First-principles data

compound & space group & system & functional & remark & result & experiment \\
\hline
zinc sulphide & P3m1 & +1% (10-10) biaxial strain & DFT (r2SCAN) & - & length of lattice vector c 31.43 Å; mass density 4.091 g cm⁻³; mean NN distance 2.337 Å; shortest S–X distance (X in the first shell) 2.336 Å; longest S bond length in the first coordination shell 2.350 Å; ε_zz (z normal to the (10-10) plane) -0.827 % & unstrained ZnS (phase not stated): density = 4.11 g/cm³ (Irtran-2) \\
TaMo8 & I4/mmm & +1.5% (100) biaxial strain & DFT (r2SCAN) & - & length of lattice vector c 3.219 Å; mass density 10.78 g cm⁻³; mean NN distance 2.739 Å; shortest Ta–X distance (X in the first shell) 2.790 Å; longest Ta bond length in the first coordination shell 2.790 Å; ε_zz (z normal to the (100) plane) -0.979 % & - \\
La2YO2 & I4/mmm & +2.4% [100] uniaxial strain & DFT (r2SCAN) & - & length of lattice vector c 17.83 Å; mass density 4.440 g cm⁻³; mean NN distance 2.692 Å; shortest Y–X distance (X in the first shell) 4.031 Å; longest Y bond length in the first coordination shell 4.354 Å; average lateral strain -0.587 % & - \\
NpOSe & P4/nmm & +2.4% [100] uniaxial strain & DFT-PBEsol & - & length of lattice vector c 6.796 Å; mass density 10.94 g cm⁻³; mean NN distance 2.518 Å; shortest Se–X distance (X in the first shell) 3.015 Å; longest Se bond length in the first coordination shell 3.236 Å; average lateral strain -0.717 % & unstrained NpOSe (P4/nmm): a = 3.873, c = 6.924 Å (100 K, diffraction) \\
β-gallium(II) sulfide & P6_3/mmc & +1.5% [11-20] uniaxial strain & HSE06+D3 & - & length of lattice vector c 15.76 Å; mass density 3.812 g cm⁻³; mean NN distance 2.326 Å; shortest S–X distance (X in the first shell) 2.326 Å; longest S bond length in the first coordination shell 2.337 Å; average lateral strain -0.301 % & unstrained GaS (P63/mmc): density = 3.86 g/cm³ (298 K); unstrained GaS (hexagonal, layered, P63/mmc): a = 3.59, c = 15.49 Å \\
Ti2Ta2S5Se3 & P3m1 & P = 3 GPa & r2SCAN+D3(BJ) & doubtful & length of lattice vector c 22.93 Å & - \\
In3AlAs2Sb2 & P-4m2 & +2.4% [100] uniaxial strain & DFT (r2SCAN) & - & length of lattice vector c 12.23 Å; mass density 5.232 g cm⁻³; mean NN distance 2.670 Å; shortest In–X distance (X in the first shell) 2.675 Å; longest In bond length in the first coordination shell 2.809 Å; average lateral strain -0.674 % & - \\
AlGa & R-3m & -1.5% (0001) biaxial strain & DFT (r2SCAN) & doubtful: the k-mesh, or the interpolation on it, may be too coarse & length of lattice vector c 13.48 Å; mass density 4.954 g cm⁻³; mean NN distance 2.797 Å; shortest Ga–X distance (X in the first shell) 2.797 Å; ε_zz (z normal to the (0001) plane) 0.875 % & - \\
MnIn2SnO6 & R3 & +1.5% (10-10) biaxial strain & DFT (r2SCAN) & - & length of lattice vector c 14.70 Å; mass density 6.569 g cm⁻³; mean NN distance 2.096 Å; shortest Mn–X distance (X in the first shell) 2.108 Å; longest Mn bond length in the first coordination shell 2.377 Å; ε_zz (z normal to the (10-10) plane) -1.348 % & - \\
SrAu2S2 & P-3m1 & - & DFT (r2SCAN) & doubtful & length of lattice vector c 7.265 Å & - \\
Ag6AsPO8 & R3 & -4.5% (10-10) biaxial strain & DFT (r2SCAN) & - & length of lattice vector c 10.10 Å; mass density 6.666 g cm⁻³; mean NN distance 1.865 Å; shortest Ag–X distance (X in the first shell) 2.233 Å; longest Ag bond length in the first coordination shell 2.626 Å; ε_zz (z normal to the (10-10) plane) 6.931 % & - \\
TaTi & P4/nmm & +3% (100) biaxial strain & DFT (r2SCAN) & - & length of lattice vector c 6.662 Å; mass density 10.52 g cm⁻³; mean NN distance 2.842 Å; shortest Ta–X distance (X in the first shell) 2.837 Å; longest Ta bond length in the first coordination shell 3.411 Å; ε_zz (z normal to the (100) plane) -3.732 % & - \\
carbon dioxide & Pbcn & - & HSE06+D3 & - & length of lattice vector c 5.982 Å; mass density 1.563 g cm⁻³; mean NN distance 1.162 Å & CO2 (dry ice, Pa-3): density = 1560 kg/m³ \\
RbKCl2F12 & R-3 & -2% (11-20) biaxial strain & hybrid DFT (HSE06) & - & length of lattice vector c 14.51 Å; mass density 2.888 g cm⁻³; mean NN distance 1.912 Å; shortest F–X distance (X in the first shell) 1.760 Å; longest F bond length in the first coordination shell 1.786 Å & - \\
vanadium oxyphosphate & P4/nmm & relaxed from P4/n & DFT (r2SCAN) & doubtful: two programs disagree under PBEsol & length of lattice vector c 4.229 Å & - \\
Nb4W5Mo & P4/mmm & -1.6% [100] uniaxial strain & DFT (r2SCAN) & - & length of lattice vector c 16.17 Å; mass density 13.95 g cm⁻³; mean NN distance 2.770 Å; shortest W–X distance (X in the first shell) 2.745 Å; longest W bond length in the first coordination shell 3.262 Å; average lateral strain 0.452 % & - \\
AgGaSTe & P3m1 & - & r2SCAN+D3(BJ) & doubtful & length of lattice vector c 16.57 Å & - \\
Ni6CoSi7 & P4/mmm & -1% (100) biaxial strain & DFT (r2SCAN) & - & length of lattice vector c 19.57 Å; mass density 6.650 g cm⁻³; mean NN distance 2.401 Å; shortest Ni–X distance (X in the first shell) 2.393 Å; longest Ni bond length in the first coordination shell 2.439 Å; ε_zz (z normal to the (100) plane) 1.867 % & - \\
HfTiRhAg3 & P4mm & - & DFT (r2SCAN) & doubtful: two programs disagree under PBEsol & length of lattice vector c 8.813 Å & - \\
C5N4 & R3c & +1% (11-20) biaxial strain & HSE06+D3 & - & length of lattice vector c 11.70 Å; mass density 1.404 g cm⁻³; mean NN distance 1.185 Å; shortest N–X distance (X in the first shell) 1.148 Å; longest N bond length in the first coordination shell 1.148 Å; ε_zz (z normal to the (11-20) plane) -0.172 % & unstrained C5N4 (R3c): a = 9.062, c = 11.625 Å \\
Cr2Mn3Al & P4/mmm & -0.75% (100) biaxial strain & DFT (r2SCAN) & - & length of lattice vector c 8.460 Å; mass density 7.392 g cm⁻³; mean NN distance 2.388 Å; shortest Mn–X distance (X in the first shell) 2.342 Å; longest Mn bond length in the first coordination shell 2.820 Å; ε_zz (z normal to the (100) plane) 0.467 % & - \\
Sn2BiNbO6 & R3 & +4.5% uniaxial strain along [11-20] & r2SCAN+rVV10 & - & length of lattice vector c 19.28 Å; mass density 5.983 g cm⁻³; mean NN distance 2.062 Å; shortest O–X distance (X in the first shell) 1.979 Å; longest O bond length in the first coordination shell 2.388 Å; average lateral strain -1.886 % & - \\
kesterite CZTSe & - & -3% [100] uniaxial strain & DFT (r2SCAN) & - & length of lattice vector c 11.52 Å; mass density 5.670 g cm⁻³; mean NN distance 2.435 Å; shortest Zn–X distance (X in the first shell) 2.458 Å; longest Zn bond length in the first coordination shell 2.460 Å; average lateral strain 1.177 % & unstrained Cu2ZnSnSe4 (I-4): a = 5.702, c = 11.352 Å (powder); unstrained Cu2ZnSnSe4 (tetragonal, I-4): density = 5.68 g/cm³ \\
C26H10N4 & P-1 & - & r2SCAN+D3(BJ) & - & length of lattice vector c 11.86 Å; mass density 1.450 g cm⁻³; mean NN distance 1.192 Å; shortest C–X distance (X in the first shell) 1.081 Å; longest C bond length in the first coordination shell 1.444 Å & - \\
wurtzite cadmium sulphide & P6_3mc & +2% (10-10) biaxial strain & DFT-PBEsol & - & length of lattice vector c 6.855 Å; mass density 4.753 g cm⁻³; mean NN distance 2.533 Å; shortest Cd–X distance (X in the first shell) 2.533 Å; longest Cd bond length in the first coordination shell 2.550 Å; ε_zz (z normal to the (10-10) plane) -2.247 % & unstrained CdS (P63mc): density = 4.82 g/cm³ (300 K); unstrained CdS (wurtzite, P63mc): a = 4.135, c = 6.749 Å (298 K) \\
La2MnZnAs2S2 & P-4m2 & -0.5% (100) biaxial strain & DFT-PBEsol & - & length of lattice vector c 8.895 Å; mass density 5.807 g cm⁻³; mean NN distance 2.652 Å; shortest La–X distance (X in the first shell) 2.739 Å; longest La bond length in the first coordination shell 2.741 Å; ε_zz (z normal to the (100) plane) 0.486 % & - \\
Ca3Zn2Ga & P-3m1 & -0.5% biaxial strain in the (10-10) plane & DFT (r2SCAN) & - & length of lattice vector c 12.62 Å; mass density 3.667 g cm⁻³; mean NN distance 3.134 Å; shortest Ca–X distance (X in the first shell) 3.115 Å; longest Ca bond length in the first coordination shell 3.186 Å; ε_zz (z normal to the (10-10) plane) 0.282 % & - \\
chalcopyrite magnesium silicon arsenide & - & -4.5% (100) biaxial strain & hybrid DFT (HSE06) & - & length of lattice vector c 10.21 Å; mass density 3.790 g cm⁻³; mean NN distance 2.384 Å; shortest Mg–X distance (X in the first shell) 2.576 Å; longest Mg bond length in the first coordination shell 2.588 Å; ε_zz (z normal to the (100) plane) 4.164 % & unstrained MgSiAs2 (I-42d): a = 5.908, c = 10.6 Å \\
Hf6CrSn2 & P-62m & +1.2% biaxial strain in the (10-10) plane & DFT (r2SCAN) & - & length of lattice vector c 3.529 Å; mass density 11.96 g cm⁻³; mean NN distance 2.798 Å; shortest Cr–X distance (X in the first shell) 2.568 Å; longest Cr bond length in the first coordination shell 2.623 Å; ε_zz (z normal to the (10-10) plane) -1.691 % & - \\
hexagonal delafossite YCuO2 & - & -1.2% (10-10) biaxial strain & DFT (r2SCAN) & - & length of lattice vector c 11.23 Å; mass density 5.061 g cm⁻³; mean NN distance 1.918 Å; shortest Cu–X distance (X in the first shell) 1.802 Å; longest Cu bond length in the first coordination shell 1.802 Å; ε_zz (z normal to the (10-10) plane) 1.024 % & unstrained YCuO2 (P63/mmc): a = 3.522, c = 11.42 Å (powder) \\
Ba2PrRuO6 & P4/mmm & +3% [100] uniaxial strain & DFT-PBEsol & doubtful: the run may have ended in a false, metastable or unconverged electronic or spin state & length of lattice vector c 4.157 Å; mass density 6.955 g cm⁻³; mean NN distance 2.202 Å; shortest Ru–X distance (X in the first shell) 1.998 Å; longest Ru bond length in the first coordination shell 2.079 Å; average lateral strain -1.125 % & - \\
UPtIn & P-62m & +3% (10-10) biaxial strain & DFT-PBEsol & - & length of lattice vector c 4.252 Å; mass density 14.15 g cm⁻³; mean NN distance 2.827 Å; shortest U–X distance (X in the first shell) 2.971 Å; longest U bond length in the first coordination shell 3.421 Å; ε_zz (z normal to the (10-10) plane) -3.493 % & unstrained UPtIn (Fe2P type, P-62m): c = 4.058 Å \\